- Rh7Ga (space group Fm-3m, no. 225), uniaxial strain ∥ [001]: +0.8%: PET-MAD-S 1.6 (machine-learned potential) (remark: without LO-TO splitting) top zone-centre optical mode 269 1/cm
- LaNbO4 (space group P4/nbm, no. 125): Hartree-Fock (remark: without LO-TO splitting) top zone-centre optical mode 878 1/cm [measured: LaNbO4 (C2/c): highest zone-centre phonon = 803 cm⁻¹ (at room temperature, by Raman spectroscopy, on a polycrystal)]
- chalcopyrite CdSnP2 (space group I-42d, no. 122): r2SCAN meta-GGA (remark: without LO-TO splitting) top zone-centre optical mode 345 1/cm
- SrCd2O3 (space group Cmmm, no. 65), same cell size and shape as SrCu2O3: CHGNet 0.3.0 (machine-learned potential) (remark: without LO-TO splitting) top zone-centre optical mode 763 1/cm
- Ba3Hf2TiO9 (space group P-3m1, no. 164): DFT (PBEsol) (remark: without LO-TO splitting) top zone-centre optical mode 792 1/cm
- Au3GaBi2 (space group I4/mmm, no. 139): HSE12s (remark: without LO-TO splitting) top zone-centre optical mode 185 1/cm
- gamma′-Ni3Al (space group Pm-3m), +1% uniaxial strain along [001]: PET-OMat-S (machine-learned potential) (remark: without LO-TO splitting) top zone-centre optical mode 331 1/cm
- Zr2MoAu (space group P4/mmm): MACE-MPA-0 (machine-learned potential) (remark: without LO-TO splitting) top zone-centre optical mode 172 1/cm
- La3RuZn2 (space group P4/mmm, no. 123): DFT (PBEsol) (remark: without LO-TO splitting) top zone-centre optical mode 133 1/cm
- Pb2MgSnS4 (space group Pmm2, no. 25): PET-MAD-S 1.6 (machine-learned potential) (remark: without LO-TO splitting) top zone-centre optical mode 252 1/cm
- Sc2Ge (space group P4/nmm): DFT (PBEsol) (remark: without LO-TO splitting) top zone-centre optical mode 275 1/cm
- GaScInN3 (space group P2/m, no. 10): MACE-MPA-0 (machine-learned potential) (remark: without LO-TO splitting) top zone-centre optical mode 576 1/cm